DFT results

PW91 gives hexagonal K3P (space group P63/mmc, hexagonal) a volume of 36 Å3/atom.
LDA predicts that hexagonal CrTiP (space group P-62m, hexagonal) (P = 20 GPa) has a volume of 11 Å3/atom. Experimentally, CrTiP (P-62m) at ambient pressure has a volume of 12.96 Å³/atom (diffraction).
PBE+D3(BJ) gives monoclinic Al5Ga3Sr2 (space group P2, monoclinic) (uniaxial strain ε = -1.2% along [001]) a DOS near EF (about ±0.2 eV) of 0.227 states/eV per atom.
PBEsol predicts that monoclinic Bi3In2Ag2Au3 (space group C2/m, monoclinic) ([100], [010] shear strain component = +3%) (remark: doubtful: the k-mesh, or the interpolation on it, may be too coarse) has a DOS near EF (about ±0.2 eV) of 0.422 states/eV per atom.
MACE-MPA-0 (machine-learned potential) gives monoclinic Ge2O3 (space group P21/c, monoclinic) a bulk modulus B of 97 GPa.
PBEsol gives tetragonal ZrS2 (space group I-42d, tetragonal) a volume of 29 Å3/atom.
PBEsol gives 211 MAX phase AlNb2C (under biaxial strain of +0.8% in the (11-20) plane) a DOS near EF (about ±0.2 eV) of 0.403 states/eV per atom, a strain energy of 2.051 meV per atom and an average in-plane normal stress (+ tensile, − compressive) of 2.901 GPa.
MACE-MPA-0 (machine-learned potential) gives BiVO4 (space group P2/m) (remark: doubtful: it relaxed to a cell whose proportions differ from the given one's by over 8%) a bulk modulus B of 164 GPa. When BiVO4 (C2/c) is measured, the bulk modulus is 150 GPa.
r2SCAN predicts that ScInN2 (space group R-3m) (remark: without LO-TO splitting) has a highest Γ-point phonon frequency of 600 cm⁻¹.
revPBE predicts that a sheet of TiSnS4 (-1.5% biaxial strain in its plane) has a DOS near EF (about ±0.2 eV) of 0.116 states/eV per atom.
LDA gives B2 NiAl a DOS near EF (about ±0.2 eV) of 0.406 states/eV per atom and a mean carrier speed at the Fermi energy of 7.196 10⁵ m/s.
PBEsol predicts that orthorhombic WVN2 (space group Pmm2, orthorhombic) (under biaxial strain of +2.4% in the (001) plane) has a length of lattice vector a of 2.811 Å, a b-axis lattice constant of 2.868 Å, a c-axis length of 4.764 Å, a mass density of 11.36 g/cm³, a ⟨dNN⟩ of 2.121 Å and a minimum first-shell coordination distance d_min of V of 2.117 Å.